Mn2SeTe in P-4m2 by PBEsol (remark: not the ground state) → average Fermi velocity 2.323 10⁵ m/s, maximum spin magnetic moment on a single atom 4.240 μB
CoFeNi in No. 44, under uniaxial strain of +3% in the [010] direction, other dimensions fixed by LDA → average Fermi velocity 2.218 10⁵ m/s, maximum spin magnetic moment on a single atom 2.218 μB, strain-induced change in total energy 6.055 meV per atom, uniaxial stress (tension positive) 8.004 GPa
AlAsGaN in No. 156, -3% (0001) biaxial strain by PBE+D3 → average Fermi velocity 3.738 10⁵ m/s, strain-induced change in total energy 18.21 meV per atom, average of the two in-plane principal stresses (tension taken as positive) -6.027 GPa
AgAlCo in No. 107, -1.6% axial strain in the [001] direction by rev-vdW-DF2 → average Fermi velocity 4.542 10⁵ m/s, strain-induced change in total energy 0.802 meV per atom, uniaxial stress (tension positive) -1.214 GPa
AlMg2Tl in No. 216 by PBEsol+D3 (remark: doubtful) → average Fermi velocity 8.790 10⁵ m/s
Ag3P in No. 25 by rSCAN (remark: doubtful) → average Fermi velocity 8.022 10⁵ m/s
full-Heusler AlCo2Fe, +0.5% axial strain in the [001] direction by PBE → average Fermi velocity 6.375 10⁵ m/s, maximum spin magnetic moment on a single atom 2.742 μB, strain-induced change in total energy 0.103 meV per atom, uniaxial stress (tension positive) 0.740 GPa; vs experimental value: CoFe0.5Al0.5 (Pm-3m): ordered moment = 2.68 μB (film, 10 nm, for Fe, 300 K, XMCD sum rules)
InGaNSb in R3m, +0.8% biaxial strain in the (10-10) plane by PBEsol (remark: doubtful) → average Fermi velocity 4.131 10⁵ m/s, strain-induced change in total energy 0.938 meV per atom